DFT results

Hf4CoP (hafnium cobalt phosphide) in #124, uniaxial strain ε = -2.25% along [001]
functional: r2SCAN
DOS near E_F (about ±0.4 eV): 0.874 states/eV per atom
σ (uniaxial, tension positive): -4.471 GPa

Mo3NbSe8 (molybdenum niobium selenide) in #187
functional: LDA
remark: doubtful: it includes the strain energy of another functional's geometry
enthalpy of formation: -0.75 eV per atom

tetragonal rutile O2Sn
functional: GLLB-SC
direction-averaged hole mass m_h (harmonic mean): 1.775 mₑ

SSbY in #129
functional: HSE06
remark: doubtful: it includes the strain energy of another functional's geometry
enthalpy of formation: -1.57 eV per atom

C52H62Si2 in #2
functional: r2SCAN+D3(BJ)
atomic volume: 9.1 A^3/atom
lab value: volume 9.34 Å³/atom (123 K, diffraction)

intermetallic MnPd in #123
functional: PBEsol
remark: not the ground state
mass density: 9.292 g/cc
mean nearest-neighbor separation: 2.672 Å
shortest Mn–X distance (X in the first shell): 2.672 Å

Pb3GeS4 in Pmn21
functional: PET-MAD-S 1.6 (machine-learned potential)
enthalpy of formation: -0.58 eV per atom

MgNa4Se6Si2 in #5, uniaxial strain ε = -3% along [100]
functional: r2SCAN
electron effective mass: 0.74 mₑ

Mg3NiO4 (magnesium nickel oxide) in #65
functional: rigid-ion Morse (force field)
atomic volume: 9.4 A^3/atom

ordered Hg0.25Zn0.75S0.75Te0.25 in #160, biaxially strained by +1.6% in the (0001) plane
functional: N12
energy difference ΔE with respect to the unstrained lattice: 3.309 meV atom⁻¹
mean in-plane stress σ_∥ (positive = tensile): 1.654 GPa

zincblende CdS in #216, shear strain of +2.25% between the [110] and [001] directions
functional: TASK
calculated VBM–CBM gap: 2.56 eV
lab value: unstrained CdS (sphalerite, F-43m): band gap 2.42 eV (298 K)

AsFO in #9, external pressure of 2 GPa
functional: HSE06+D3
largest F–ligand distance in the first coordination shell: 1.787 Å
volume strain ε_V: -12.06 %

Be2CuScTe4 (beryllium copper scandium telluride) in #121, with the lattice vectors of Be2CuGaTe4
functional: LDA
direction-averaged hole mass m_h (harmonic mean): 0.704 mₑ

ScVB2O6 in R-3
functional: HSE06
mass density: 3.741 g/cc
mean nearest-neighbor separation: 1.515 Å
unit cell dimension a: 4.682 Å
lattice constant c: 14.97 Å
V-site bond length averaged over the 6 nearest neighbours: 2.030 Å

ZnSnBr6 (zinc tin bromide) in #148
functional: r2SCAN
bulk modulus B: 27 GPa

LaFe2Sn in P63/mmc
functional: PBEsol
magnetic moment: 0.82 Bohr magnetons per atom